Calculations on cubic O₆Pb₂SnTi in Fm3̄m with revPBE yield a calculated band gap of 2.29 eV.

Calculations on a (112̄0) slab of hexagonal AuNaTe in P6₃/mmc (9.4 Å thick film) with HSEsol yield a calculated band gap of 2.77 eV.

Calculations on a sheet of SbBr3 in R-3 (1 layer) with PBE0@PBE yield a calculated band gap of 4.57 eV.

With HSE06@PBE, we obtain for SrCdZnAs2 in P3m1 a calculated band gap of 0.78 eV.

Calculations on beta-cristobalite O₂Si in Fd3̄m with HSE06+D3(BJ) yield a calculated band gap of 7.12 eV. In the lab, O2Si (quartz, P3121) shows a band gap of 9.0 eV (approximate).

Calculations on a (100) slab of tetragonal BeCaPb₂Ti in P4/nmm (9.0 Å thick film) with r²SCAN yield a calculated band gap of 0.00 eV.

With HSE06@PBE, we obtain for monoclinic CdHg₄Te₆Zn in C2 a calculated band gap of 1.12 eV.

Calculations on GeBi2Te4 in R3m with HSE (remark: doubtful: the k-points may have missed a band edge, or a crossing of bands) yield a calculated band gap of 0.49 eV. When GeBi2Te4 (R-3m) is measured, the band gap is 0.2 eV (0 K).

Calculations on a 2D sheet of orthorhombic ordered Sb₂S₁.₅Se₁.₅ in Pmn2₁ (number of layers: 1) with PBE+D3(BJ) yield a calculated band gap of 1.00 eV. Measurements on Sb2S1.5Se1.5 (alloy, Pnma) find a band gap of 1.33 eV (nanostructure, optical absorption).

With LDA, we obtain for 1T-PtS₂ a calculated band gap of 0.46 eV. Experimentally, it has a band gap of 0.7 eV (powder, quoted from Hulliger).

With r²SCAN, we obtain for a (111) slab of cubic Cu₂O in Pn3̄m (7.3 Å thick film) a calculated band gap of 0.75 eV. As measured, bulk Cu2O (Pn-3m) has a band gap of 2.1 eV (direct).

With r²SCAN, we obtain for pyrite-type As₂Pt a calculated band gap of 0.36 eV. As measured, it has a band gap of 0.55 eV.

Calculations on rhombohedral ordered In₁.₅Ga₀.₅O₃ in R3 with PBE0@PBE yield a calculated band gap of 3.36 eV.

Calculations on a sheet of InS in R3m (4 layers) with r2SCAN+D3(BJ) yield a calculated band gap of 1.42 eV. Experiment gives bulk InS (orthorhombic, Pnnm) a band gap of 2.07 eV (4.2 K).

Calculations on trigonal Nb₂O₁₅Sr₅Ta₂ in P3̄m1 with HSE06@PBE yield a calculated band gap of 4.96 eV.

With PBE+D3(BJ), we obtain for a sheet of Sb2Te3 in R-3m (2 layers) a calculated band gap of 0.39 eV. In the lab, bulk Sb2Te3 (R-3m) shows a band gap of 0.3 eV (300 K).

Calculations on a sheet of α-GeSe in Pnma (2 layers) with rev-vdW-DF2 yield a calculated band gap of 1.00 eV. In experiments on GeSe (Pnma), the band gap is 1.26 eV (nanostructure, 4 layers, diffuse reflectance).

With RPBE, we obtain for a (001) slab of orthorhombic FeNi in Cccm (6.2 Å thick film) a calculated band gap of 0.00 eV.

With LDA, we obtain for a (0001) slab of rhombohedral Bi in R3̄m (3.9 Å thick film) a calculated band gap of 0.52 eV. Measurements on bulk Bi (R-3m) find a smallest direct gap of 0.01 eV (0 K, L-point gap of a semimetal, indirect band overlap).

Calculations on a (001) slab of B1 AlN (10.1 Å thick film) with HSE yield a calculated band gap of 4.32 eV. As measured, bulk AlN (wurtzite, P63mc) has a band gap of 6.23 eV.

Calculations on Au4AsP5 in Cm with HSE yield a calculated band gap of 0.15 eV.

Calculations on a 2D sheet of rhombohedral GaS in R3̄m (number of layers: 1) with HSE06@PBE yield a calculated band gap of 3.47 eV. As measured, GaS (3-layer polytype, R-3m) has a band gap of 2.55 eV (film, room-temperature photoluminescence).

Calculations on monoclinic BiNaO₆TiZr in Cm with GW (G0W0 from PBE) yield a calculated band gap of 4.63 eV.

Calculations on tetragonal ordered Ba₀.₅Sr₀.₅F₂ in P4/nmm with r²SCAN yield a calculated band gap of 7.32 eV.

With HSE06@PBE, we obtain for a (100) slab of orthorhombic ordered Na₀.₅Li₀.₅C in Imm2 (6.1 Å thick film) a calculated band gap of 4.45 eV.

With LDA, we obtain for chalcopyrite NaPN2 in I-42d a calculated band gap of 4.59 eV.

Calculations on tetragonal NTi in I4/mmm with GGA-PBE yield a calculated band gap of 0.00 eV. Experiment gives NTi (phase not stated) a band gap of 0 eV (metallic, no gap).

With GGA-PBEsol, we obtain for K3B2Ta2NbO12 in Amm2 a calculated band gap of 2.45 eV.

With GGA-PBE, we obtain for ScAlN2 in R-3m a calculated band gap of 0.69 eV.

Calculations on monoclinic ordered Ta₁.₅Nb₀.₅O₅ in Pm with r2SCAN+rVV10 yield a calculated band gap of 3.19 eV.

With GLLB-SC, we obtain for a 2D sheet of BiBr₆Sb a calculated band gap of 4.18 eV.

With r²SCAN, we obtain for AlInN2 in Cm a calculated band gap of 1.53 eV. When Al0.5In0.5N (alloy, wurtzite, P63mc) is measured, the optical gap is 2.56 eV (film, sputtered on sapphire, degenerate n-type 10^20-10^21 cm-3, Burstein-Moss shifted).